compound, symmetry, system, functional, result, lab value
ordered Al0.5Ga0.5N, P21/m, -, RPA@r2SCAN, ΔE_f 0.1 eV per atom, -
Cd3Mg3S4Se2, P3m1, -, r²SCAN, cell volume per atom 25 Å³ per atom, -
C4H11NO2Te, Pmn21, external pressure of 1.5 GPa, PET-OMAD-S+D3(BJ) (machine-learned potential), softest optical mode frequency at q = 0 (negative if unstable) 37.58 cm⁻¹, -
Pt5Cu, Amm2, -, SevenNet-l3i5 (machine-learned potential), softest optical mode frequency at q = 0 (negative if unstable) 46.17 cm⁻¹, -
monoclinic disilver carbonate, -, -0.75% uniaxial deformation along [100], PBEsol, cell volume per atom 12 Å³ per atom, unstrained Ag2CO3 (P21/m): volume = 12.57 Å³/atom (diffraction)
YZnPTe, R-3m, -, HSEsol, computed smallest valence-to-conduction band gap at the same k-point 0.595 eV, -
IrAsO4, C2/c, -, MACE-MPA-0 (machine-learned potential), ΔE_f -1.0 eV per atom, -
D019 Fe3Ga, P63/mmc, -1.5% biaxial strain in the (0001) plane, CHGNet 0.3.0 (machine-learned potential), cell volume per atom 12 Å³ per atom, unstrained Fe3Ga (Pm-3m): volume = 12.45 Å³/atom (diffraction)